Calculations on a freestanding sheet of ordered In0.75Ga0.25Se (space group Pm) (2-layer stack) with rSCAN (remark: doubtful) yield an E_vac − E_VBM of 6.03 eV.
Calculations on a neutral indium-site vacancy (V_{In}) in La3Pt2NiIn3 (space group P31m) (supercell size: 27 atoms, reference: pure elements) with r2SCAN+rVV10 yield a defect formation enthalpy ΔH_f of 1.98 eV.
Calculations on a neutral Sc-on-Pd antisite in Sc4RhPt2Pd (space group R-3m) (32-atom cell) with r2SCAN yield a DOS within ~0.4 eV of E_F of 0.720 states/eV per atom.
Calculations on BaYSb (space group I4/mmm) with r2SCAN yield a calculated electronic band gap of 0.00 eV.
With HSE06, we obtain for Ag substituting for Rh (12-fold site) in YRh3P (space group I4mm) (1 in 15) a substitutional energy of 1.18 eV.
With MS1, we obtain for bismuth at the antimony position (Bi_{Sb}) in Zn3SbI3 (space group Pm) (1 out of 4) (remark: doubtful: it includes the strain energy of another functional's geometry) a substitutional energy of 0.45 eV.
Calculations on indium at the magnesium position (In_{Mg}) (2-fold site) in BaMg5Au2 (space group Immm) (1 out of 20) with r2SCAN yield a DOS within ~0.4 eV of E_F of 0.516 states/eV per atom.
Calculations on a neutral lanthanum-site vacancy (V_{La}) (site 2 of 2) in La2PbSnO6 (space group R3) (40 atoms/cell) with HSE06 yield a calculated max. energy gap near E_F of 2.060 eV and a calculated E_LUMO − E_HOMO of 0.000 eV.
Calculations on a (010)-oriented ordered Ga0.6Al0.4As0.6Sb0.4 surface (space group Cm) (film 6.2 angstroms in thickness) with HISS+SOC yield a calculated electronic band gap of 0.88 eV.
Calculations on La4Y2C3Se3 (space group C2/m) with PBEsol yield an average volume per atom of 22.4 A^3/atom.
Calculations on a (010)-oriented Na2Li2NpO5 surface (space group Cm) (film 4.5 angstroms in thickness) with HSE06 yield a highest spin magnetic moment among all atomic sites of 0.973 μ_B.
Calculations on niobium at the silicon position (Nb_{Si}) in Cr3Si-type Mo3Si (with 25% niobium) with WC yield a DOS within ~0.4 eV of E_F of 0.566 states/eV per atom.
With r2SCAN+SOC, we obtain for a (110)-oriented ZrRuSb surface (space group F-43m) (film 19.9 angstroms in thickness) (remark: doubtful: it includes the strain energy of another functional's geometry) a specific surface energy of 1.45 J m⁻².
With HSE06, we obtain for Fe substituting for Cu in chalcopyrite CuInSe2 (space group I-42d) (25% Fe) (remark: doubtful: the moment doesn't fit the electron count, so bands are partly filled on this k-mesh) a calculated max. energy gap near E_F of 0.459 eV, a calculated E_LUMO − E_HOMO of 0.000 eV, a net μ_spin per cell of 3.25 μ_B and a highest spin magnetic moment among all atomic sites of 3.113 μ_B. As measured, undoped CuInSe2 (chalcopyrite, I-42d) has a band gap of 1.01 eV (quoted experimental gap-composition relation).
Calculations on zinc at the antimony position (Zn_{Sb}) in Cs3SbTe3 (space group R3m) (1 out of 4) with HSE06 yield a substitutional energy of 0.64 eV.
Calculations on Sb substituting for Se (site 3 of 4) in Ta3RuSe8 (space group Cm) (1 in 16) with HISS (remark: doubtful: the cells may differ in a second way, such as a distortion that only some of them made, so their differences needn't come from the stated change) yield a DOS within ~0.4 eV of E_F of 0.238 states/eV per atom.
Calculations on Y3PdIn2Al3 (space group P-62m) with PBEsol (remark: without LO-TO splitting) yield a highest phonon wavenumber at q = 0 (without LO–TO splitting) of 314 cm^-1.
With r2SCAN, we obtain for the (010) surface of PtAu4Ag (space group Cmc21) (22.1 Å film) a mean nearest-neighbor separation of 2.821 angstrom and a minimum distance between any two atoms of 2.773 angstrom.
With PBEsol, we obtain for La5Ga4Al (space group P4/mmm) a bulk modulus of 58 GPa.
Calculations on a (110)-oriented ScNbCo2Sb2 surface (space group Pmn2_1) (film 11.3 angstroms in thickness) with HSE06 yield a specific surface energy of 2.08 J m⁻².
With r2SCAN, we obtain for the (11-20) surface of LaYCu2O4 (space group P-3m1) (5.5 Å film) a specific surface energy of 0.96 J m⁻².
With rev-vdW-DF2, we obtain for AgSbGa2S5 (space group P3m1) an a of 3.818 angstrom, a lattice constant c of 15.71 angstrom, a volumetric mass density of 4.433 g/cm3, a mean nearest-neighbor separation of 2.407 angstrom and a mean interlayer spacing ⟨d⟩ of 15.71 angstrom.
Calculations on a neutral Co-on-Sr antisite in Sr2CoGe2O7 (space group P-421m) (48-atom cell) with PBEsol+DMFT yield a max. long-lived d moment (PM state) of 2.930 μ_B and a maximum short-time (τ = 0) d-shell moment of 2.944 μ_B.
Calculations on Ba5Ga5Si (space group P-6m2) with r2SCAN yield an a of 5.919 angstrom and a lattice constant c of 10.86 angstrom.
With mBEEF, we obtain for aluminum at the tin position (Al_{Sn}) in RbSnBi (space group P6_3mc) (1 out of 8) (remark: doubtful: it includes the strain energy of another functional's geometry) a substitutional energy of 0.76 eV.
Calculations on Mg4Pd5Au (space group P4/mmm) with r2SCAN+rVV10 yield an E_f of -0.60 eV atom⁻¹.
Calculations on a (001)-oriented Ti2RhSi2 surface (space group C2/m) (film 7.9 angstroms in thickness) with r2SCAN yield a calculated electronic band gap of 0.00 eV.
Calculations on Pd2PtSn4 (space group C2/m) with PBEsol yield a DOS within ~0.4 eV of E_F of 0.355 states/eV per atom and an E_mix (ref. Pt3Sn4 and Pd3Sn4, both R-3m) of 0.026 meV atom⁻¹.
Calculations on WRu2Al (space group Fm-3m) with PBEsol (remark: without LO-TO splitting) yield a highest phonon wavenumber at q = 0 (without LO–TO splitting) of 315 cm^-1.
Calculations on a (10-10) film of IrPt2 (about 12 Å thick ({211} on the underlying cubic axes), with Ni for the outermost Pt) with r2SCAN yield a DOS within ~0.2 eV of E_F of 1.109 states/eV per atom, a spin polarization near E_F of -7.76 % and a highest spin magnetic moment among all atomic sites of 1.123 μ_B.
Calculations on TaNb5C3Se6 (space group Cm) with rVV10 yield an average volume per atom of 17.9 A^3/atom.
Calculations on a freestanding sheet of CaMnCl4 (space group P2/m) (1-layer slab) with rVV10 yield an E_f of -1.85 eV atom⁻¹.